Computed values

| compound | symmetry | system | theory | remark | result | measured |
|---|---|---|---|---|---|---|
| Al4P3N | Amm2 | - | LDA | - | lowest q = 0 optical phonon frequency ν<sub>opt</sub> (minus sign if imaginary) 98.84 cm⁻¹ | - |
| ordered HgTe<sub>0.6</sub>S<sub>0.4</sub> | I4/mmm | on the lattice of In5Te3S2 | PBEsol | - | ⟨d<sub>NN</sub>⟩ 2.801 angstrom; mean radius of the first coordination shell around the mercury site 2.920 angstrom | - |
| AlTaS4 | Cmmm | +2% uniaxial strain along [100] | MACE-MPA-0 (machine-learned potential) | - | volume 21.1 Å3/atom | - |
| M-YTaO<sub>4</sub> | - | - | PBE | - | calculated direct band gap 4.162 eV | band gap = 5.0 eV (transmittance) |
| GeSSe | P6<sub>3</sub>mc | - | PET-OMat-S+D3(BJ) (machine-learned potential) | - | K<sub>0</sub> 38 GPa | - |
| WMoPt3Al7 | P312 | -4.5% biaxial strain in the (11-20) plane | r2SCAN | - | volume 14.4 Å3/atom | - |
| Sc<sub>2</sub>Ga<sub>2</sub>SbN<sub>5</sub> | I-4m2 | - | LDA | - | calculated direct band gap 0.757 eV | - |
| AlGaO3 | R3c | - | PBE | - | harmonic mean of the directional hole effective masses 1.529 m_0 | - |
| HfZrNb2O8 | Pmm2 | +1.5% biaxial strain in the (001) plane | PBE | - | longest Nb–X distance (X = first-shell neighbor) 2.058 angstrom; strain perpendicular to the (001) plane -0.740 % | - |
| CuAlCr4S8 | F-43m | -1% biaxial strain in the (111) plane | PBE | - | unit-cell parameter a 9.921 angstrom; density 3.776 g/cm3; ⟨d<sub>NN</sub>⟩ 2.310 angstrom; distance from sulfur to the closest atom in its first coordination shell 2.282 angstrom; longest S–X distance (X = first-shell neighbor) 2.443 angstrom; strain perpendicular to the (111) plane 0.767 % | unstrained CuAlCr4S8 (F-43m): a = 9.941 Å (300 K, synchrotron powder XRD) |
| ordered SrHf<sub>0.5</sub>Ti<sub>0.5</sub>O<sub>3</sub> | Amm2 | -2% biaxial strain in the (001) plane | PBE | - | longest Hf–X distance (X = first-shell neighbor) 2.073 angstrom; strain perpendicular to the (001) plane 1.553 % | - |
| ordered Sn<sub>0.125</sub>Si<sub>0.875</sub>C | Pm | +1.5% biaxial strain in the (001) plane | SCAN | - | calculated VBM–CBM gap 1.95 eV | - |
| gamma-Ge<sub>3</sub>N<sub>4</sub> | Fd-3m | - | PBEsol | doubtful | E<sub>form</sub> -0.15 eV atom⁻¹ | Ge3N4 (phase not stated): formation enthalpy = -61.9 kJ/mol (298 K) |
| ZnSnO<sub>2</sub> | P4mm | - | LDA | without LO-TO splitting | top zone-centre optical mode 554 cm⁻¹ | - |
| L12 Pd<sub>3</sub>Fe | - | - | PBEsol | without LO-TO splitting | top zone-centre optical mode 225 cm⁻¹ | - |
| Al<sub>3</sub>N<sub>2</sub>As | P3m1 | - | PBE | - | density 3.656 g/cm3; ⟨d<sub>NN</sub>⟩ 1.997 angstrom; unit-cell parameter a 3.321 angstrom; length of lattice vector c 8.745 angstrom; avg. NN distance at the As site (4 neighbors) 2.386 angstrom | - |
| LiBaAs | P-6m2 | +2.4% biaxial strain in the (0001) plane | PBEsol | without LO-TO splitting | top zone-centre optical mode 327 cm⁻¹ | - |
| FeF<sub>2</sub> | P4<sub>2</sub>/mnm | - | PET-OMat-S (machine-learned potential) | - | K<sub>0</sub> 93 GPa | bulk modulus = 99.6 GPa (rutile, isothermal, converted from adiabatic, ultrasonic) |
| TaNbN2 | P-6m2 | at 6 GPa | r2SCAN | - | volume 10.7 Å3/atom | - |
| Ce<sub>3</sub>In | Pm-3m | - | WC | - | net spin moment 0.49 μ_B/atom | - |
| SiSbAsO<sub>7</sub> | P6<sub>3</sub> | at 10 GPa | PBE | - | CBM effective mass 0.45 m_0 | - |
| PtFeCo | I4mm | - | PBE | - | E<sub>form</sub> -0.08 eV atom⁻¹ | - |
| Bi2Pd | I4/mmm | - | PBE+D3(BJ) | - | near-Fermi-level density of states (DOS, window half-width ≈ 0.2 eV) 0.417 states/eV per atom; average band velocity magnitude at E<sub>F</sub> 8.800 10⁵ m/s | - |
| HfPtSi | F-43m | - | PET-OMat-S (machine-learned potential) | - | K<sub>0</sub> 178 GPa | - |
| Mo<sub>5</sub>Ag | P2/m | -1% uniaxial strain along [001] | EAM (force field) | - | volume 16.1 Å3/atom | - |
| CaGa<sub>2</sub>ZrO<sub>6</sub> | R32 | - | MACE-MPA-0 (machine-learned potential) | - | E<sub>form</sub> -2.53 eV atom⁻¹ | - |
| IrCu | P-6m2 | +1.5% biaxial strain in the (0001) plane | PET-OMat-S (machine-learned potential) | - | volume 13.8 Å3/atom | - |
| Ba<sub>4</sub>GeBr<sub>4</sub> | P-43m | - | PBE | - | stiffness matrix element C11 27.67 GPa; stiffness matrix element C12 20.77 GPa; stiffness matrix element C44 -3.02 GPa | - |
| LiSbS2 | P-3m1 | - | PET-MAD-S 1.6+D3(BJ) (machine-learned potential) | - | stiffness matrix element C44 23.63 GPa; isotropic Poisson ratio (VRH) 0.253; longitudinal wave speed c<sub>L</sub> in a polycrystal 4.627 km s⁻¹; shear sound speed (polycrystalline) 2.660 km s⁻¹; Debye temperature from elastic wave velocities 323.7 K | - |
| MgSe | P6<sub>3</sub>mc | on the lattice of MgS | PBE | - | ⟨d<sub>NN</sub>⟩ 2.464 angstrom; avg. NN distance at the Se site (4 neighbors) 2.465 angstrom | - |
| CuCd<sub>2</sub>ZnO<sub>4</sub> | P3m1 | - | PBEsol | doubtful: the run may have ended in a false, metastable or unconverged electronic or spin state | near-Fermi-level density of states (DOS, window half-width ≈ 0.2 eV) 0.524 states/eV per atom; maximum local spin moment 0.000 μB | - |
| PbCdTe<sub>2</sub> | P4/mmm | at 1.5 GPa | BLYP | - | near-Fermi-level density of states (DOS, window half-width ≈ 0.2 eV) 0.267 states/eV per atom; average band velocity magnitude at E<sub>F</sub> 4.274 10⁵ m/s | - |